DFT results

triclinic Fe(C4H4N8)(SCN)2·2H2O (P-1, triclinic) by r²SCAN and r²SCAN+rVV10 => electronic permittivity 5.10, ionic permittivity 1.02, refractive index 2.26, birefringence 0.794, reflectance below the gap 0.149, electronic polarisability 43.7 Å³ per formula unit
RbGeBr3 (Pna21) by r²SCAN and r²SCAN+rVV10 => electronic permittivity 4.06, ionic permittivity 5.12, refractive index 2.01, birefringence 0.052, reflectance below the gap 0.113, electronic polarisability 20.4 Å³ per formula unit
YVO2(SeO3)2 (Aem2) by HSE => electronic permittivity 4.27, refractive index 2.07, birefringence 0.459, reflectance below the gap 0.121, electronic polarisability 19.2 Å³ per formula unit
rhombohedral ZrTiF6 (R-3m, rhombohedral) by HSE => electronic permittivity 2.43, refractive index 1.56, birefringence 0.015, reflectance below the gap 0.048, electronic polarisability 10.9 Å³ per formula unit
triclinic MoN2F4 (P-1, triclinic) by r²SCAN+U+rVV10 and HSE06 => electronic permittivity 2.17, refractive index 1.47, birefringence 0.198, reflectance below the gap 0.036, electronic polarisability 7.32 Å³ per formula unit, highest polar longitudinal frequency 738 cm-1
cubic Na3Mg(CO3)2Cl (Fd-3, cubic) by r²SCAN => electronic permittivity 2.29, ionic permittivity 3.34, refractive index 1.51, birefringence 0.000, reflectance below the gap 0.042, electronic polarisability 12.3 Å³ per formula unit [expt.: refractive index = 1.514 (at 589 nm)]
orthorhombic K3Sb(NO3)3F3 (Cmc21, orthorhombic) by r²SCAN (remark: has imaginary modes) => electronic permittivity 2.33, refractive index 1.53, birefringence 0.112, reflectance below the gap 0.043, electronic polarisability 20.9 Å³ per formula unit, highest polar longitudinal frequency 1480 cm-1
olivine-type Mg2SnSe4 by r²SCAN and r²SCAN+rVV10 => electronic permittivity 6.18, ionic permittivity 4.93, refractive index 2.49, birefringence 0.236, reflectance below the gap 0.182, electronic polarisability 26.4 Å³ per formula unit
Ba2ScAlTe5 (Cmc21) by r²SCAN and r²SCAN+rVV10 => electronic permittivity 7.19, ionic permittivity 6.97, refractive index 2.68, birefringence 0.140, reflectance below the gap 0.209, electronic polarisability 49.7 Å³ per formula unit
V2O5 (C2/m) by HSE => electronic permittivity 4.55, refractive index 2.13, birefringence 0.408, reflectance below the gap 0.131, electronic polarisability 11.6 Å³ per formula unit [expt.: V2O5 (Pmmn): electronic permittivity = 4, refractive index = 2.42]
cubic Mg6GeO8 (Fm-3m, cubic) by HSE => electronic permittivity 2.95, refractive index 1.72, birefringence 0.000, reflectance below the gap 0.070, electronic polarisability 13.9 Å³ per formula unit
rhombohedral Bi2NiAlO6 (R3, rhombohedral) by HSE => electronic permittivity 7.45, refractive index 2.73, birefringence 0.384, reflectance below the gap 0.215, electronic polarisability 19.2 Å³ per formula unit